Task: estimate the DFT (PBEsol) result for ordered Cd0.5Zn0.5Se [P3m1] (remark: without LO-TO splitting).
Answer: highest-frequency Γ mode without LO–TO splitting 209 cm⁻¹

Task: estimate the PET-MAD-S 1.6 (machine-learned potential) result for a 2D sheet of Se2 Ti1 (remark: without LO-TO splitting).
Answer: highest-frequency Γ mode without LO–TO splitting 313 cm⁻¹

Q: What does DFT-LDA give for Mo1 Ta3 [P4/mmm] (-2.25% biaxial strain in the (001) plane, other dimensions held) (remark: without LO-TO splitting)?
A: The highest-frequency Γ mode without LO–TO splitting is 222 cm⁻¹.

Q: What does DFT (PBEsol) give for Ba2 O6 Sn1 Zr1 [P4/mmm] (remark: without LO-TO splitting)?
A: The highest-frequency Γ mode without LO–TO splitting is 751 cm⁻¹.

Q: What does PET-OMAD-S (machine-learned potential) give for Be1 Cd2 S2 Se1 [P3m1] (remark: without LO-TO splitting)?
A: The highest-frequency Γ mode without LO–TO splitting is 588 cm⁻¹.

Q: What does DFT (PBEsol) give for theta-Al2O3 [C2/m] (remark: without LO-TO splitting)?
A: The highest-frequency Γ mode without LO–TO splitting is 820 cm⁻¹.
When Al2O3 (corundum, R-3c) is measured, the highest zone-centre phonon is 751 cm⁻¹ (ceramic, Raman backscattering).

Q: What does DFT (PBEsol) give for C15 MgZn2 [Fd-3m] (remark: without LO-TO splitting)?
A: The highest-frequency Γ mode without LO–TO splitting is 281 cm⁻¹.

Q: What does MACE-MPA-0+D3(BJ) (machine-learned potential) give for Be1 Mg3 O4 [P3m1] (remark: without LO-TO splitting)?
A: The highest-frequency Γ mode without LO–TO splitting is 916 cm⁻¹.